First-principles data

formula; symmetry; system; functional; result; measured
MnNi; Amm2, No. 38; -; DFT-PBEsol; "lattice constant a 4.011 Å; lattice parameter b 2.508 Å; unit-cell parameter c 4.268 Å; crystal density 8.791 g/cm^3; mean nearest-neighbour distance 2.462 Å; smallest first-neighbour distance of manganese 2.462 Å"; -
GaTaO4; Cmc21, No. 36; -1% biaxial strain in the (010) plane; DFT-PBE; "lattice constant a 3.690 Å; lattice parameter b 16.30 Å; unit-cell parameter c 5.120 Å; crystal density 6.784 g/cm^3; mean nearest-neighbour distance 1.904 Å; smallest first-neighbour distance of gallium 1.898 Å"; -
Ba2TiSnO6; P4/mmm, No. 123; -; DFT-PBEsol; "lattice constant a 5.732 Å; unit-cell parameter c 4.073 Å; crystal density 6.667 g/cm^3; mean nearest-neighbour distance 2.169 Å; smallest first-neighbour distance of tin 2.037 Å; first-shell Sn bond distance (max.) 2.082 Å"; -
Sn2Ge2SeTe3; Pm, No. 6; -2.25% uniaxial strain along [100]; rev-vdW-DF2; "lattice constant a 4.467 Å; lattice parameter b 4.299 Å; unit-cell parameter c 11.97 Å; crystal density 6.098 g/cm^3; mean nearest-neighbour distance 2.760 Å; smallest first-neighbour distance of selenium 2.535 Å"; -
Pb5C3Ge2; P3m1, No. 156; at 3 GPa; DFT-r2SCAN; "lattice constant a 3.693 Å; unit-cell parameter c 18.91 Å; crystal density 9.046 g/cm^3; mean nearest-neighbour distance 2.427 Å; smallest first-neighbour distance of carbon 2.265 Å; first-shell C bond distance (max.) 2.280 Å"; -
HfSnS4; Cmmm, No. 65; -; DFT-PBE; "lattice constant a 8.559 Å; lattice parameter b 8.712 Å; unit-cell parameter c 3.763 Å; crystal density 5.035 g/cm^3; mean nearest-neighbour distance 2.523 Å; smallest first-neighbour distance of tin 2.533 Å"; -
inverse spinel Fe3O4; -; -; DFT-PBE; "lattice constant a 8.402 Å; crystal density 5.186 g/cm^3; mean nearest-neighbour distance 1.936 Å"; a = 8.397 Å (diffraction), density = 5.17 g/cm³ (magnetite, specific gravity)
HfZr2TaSi4; Pmmm, No. 47; at 4.5 GPa; DFT-PBEsol; "lattice constant a 3.754 Å; lattice parameter b 4.589 Å; unit-cell parameter c 7.574 Å; crystal density 8.326 g/cm^3; mean nearest-neighbour distance 2.651 Å; smallest first-neighbour distance of zirconium 2.692 Å"; -
Rh3Pb2Se2; R-3m; -; DFT-r2SCAN; "lattice constant a 5.774 Å; unit-cell parameter c 14.63 Å; crystal density 10.39 g/cm^3; mean nearest-neighbour distance 2.568 Å"; a = 5.721 Å (293 K, X-ray diffraction), density = 10.76 g/cm³ (X-ray density)
Gd2GaAl2; Fdd2; -; PBE+U; "lattice constant a 10.21 Å; lattice parameter b 14.97 Å; unit-cell parameter c 5.989 Å"; -
TiSiO4; P2, No. 3; +2.25% uniaxial strain along [010]; DFT-r2SCAN; "lattice constant a 5.750 Å; lattice parameter b 5.376 Å; unit-cell parameter c 9.124 Å; crystal density 2.472 g/cm^3; mean nearest-neighbour distance 1.672 Å; smallest first-neighbour distance of titanium 1.802 Å"; -
Ba3GdInS6; R-3c, No. 167; -; PBE+U; "lattice constant a 12.21 Å; unit-cell parameter c 13.95 Å"; a = 12.072, c = 13.816 Å (K4CdCl6 type)
MgZn5O6; C222, No. 21; -3% uniaxial strain along [001]; DFT-PBEsol; "lattice constant a 4.618 Å; lattice parameter b 13.86 Å; unit-cell parameter c 4.422 Å; crystal density 5.248 g/cm^3; mean nearest-neighbour distance 1.969 Å; smallest first-neighbour distance of magnesium 1.964 Å"; -
AlB2N2P; P-6m2; -; PBE+D3(BJ); "lattice constant a 2.990 Å; crystal density 2.303 g/cm^3; mean nearest-neighbour distance 1.727 Å; smallest first-neighbour distance of nitrogen 1.726 Å; first-shell N bond distance (max.) 1.727 Å"; -
Cs4Cu6Te5; P31m, No. 157; +1.6% biaxial strain in the (11-20) plane; DFT-PBE; "lattice constant a 10.76 Å; unit-cell parameter c 6.341 Å; crystal density 4.143 g/cm^3; mean nearest-neighbour distance 2.821 Å; smallest first-neighbour distance of tellurium 2.450 Å; first-shell Te bond distance (max.) 2.478 Å"; -
Zr3TiN4; P4/mmm; -; DFT-r2SCAN; "lattice constant a 3.198 Å; unit-cell parameter c 9.025 Å; crystal density 6.793 g/cm^3; mean nearest-neighbour distance 2.204 Å"; -
ordered Ga0.5Al0.5P; R3m, No. 160; -3.6% biaxial strain in the (0001) plane; DFT-PBEsol; "lattice constant a 3.718 Å; unit-cell parameter c 38.52 Å; crystal density 3.428 g/cm^3; mean nearest-neighbour distance 2.312 Å; smallest first-neighbour distance of gallium 2.306 Å; first-shell Ga bond distance (max.) 2.346 Å"; -
α-MoSi2; I4/mmm, No. 139; -; DFT-PBEsol; "lattice constant a 3.189 Å; unit-cell parameter c 7.818 Å; crystal density 6.356 g/cm^3; mean nearest-neighbour distance 2.586 Å; smallest first-neighbour distance of molybdenum 2.598 Å; first-shell Mo bond distance (max.) 2.619 Å"; a = 3.208, c = 7.9 Å (C11b (MoSi2 type)), density = 6.24 g/cm³ (C11, tetragonal, X-ray)
Al2PBi; R3m, No. 160; +0.75% biaxial strain in the (11-20) plane; DFT-PBE; "lattice constant a 4.217 Å; unit-cell parameter c 20.94 Å; crystal density 4.568 g/cm^3; mean nearest-neighbour distance 2.497 Å; smallest first-neighbour distance of phosphorus 2.398 Å; first-shell P bond distance (max.) 2.530 Å"; -
Li2HfMoO6; R3, No. 146; +1.6% biaxial strain in the (0001) plane; DFT-PBEsol; "lattice constant a 5.298 Å; unit-cell parameter c 14.05 Å; crystal density 5.606 g/cm^3; mean nearest-neighbour distance 1.946 Å; smallest first-neighbour distance of oxygen 1.830 Å; first-shell O bond distance (max.) 2.112 Å"; -
ordered Sc0.5Al0.5N; P3m1, No. 156; +0.75% uniaxial strain along [0001]; DFT-r2SCAN; "lattice constant a 3.314 Å; unit-cell parameter c 5.205 Å; crystal density 3.352 g/cm^3; mean nearest-neighbour distance 1.940 Å; smallest first-neighbour distance of aluminum 1.879 Å; first-shell Al bond distance (max.) 1.980 Å"; -
As2O5; Fdd2, No. 43; +2.4% biaxial strain in the (100) plane; DFT-PBEsol; "lattice constant a 8.462 Å; lattice parameter b 18.17 Å; unit-cell parameter c 5.802 Å; crystal density 3.422 g/cm^3; mean nearest-neighbour distance 1.685 Å; smallest first-neighbour distance of arsenic 1.624 Å"; unstrained As2O5 (amorphous): density = 4.32 g/cm³ (298 K)
GeF2; P212121, No. 19; +3% uniaxial strain along [001]; rev-vdW-DF2; "lattice constant a 4.551 Å; lattice parameter b 5.151 Å; unit-cell parameter c 8.195 Å; crystal density 3.825 g/cm^3; mean nearest-neighbour distance 1.904 Å; smallest first-neighbour distance of fluorine 1.895 Å"; "GeF2 (P212121): a = 4.682, b = 5.158, c = 8.312 Å (diffraction, on the paper's own axes); unstrained GeF2 (orthorhombic, P212121): density = 3.64 g/cm³ (298 K)"
Li4AgInSn2; R-3m, No. 166; -0.75% uniaxial strain along [11-20]; DFT-PBE; "lattice constant a 4.731 Å; unit-cell parameter c 23.17 Å; crystal density 5.447 g/cm^3; mean nearest-neighbour distance 2.831 Å; smallest first-neighbour distance of silver 2.835 Å; first-shell Ag bond distance (max.) 2.879 Å"; -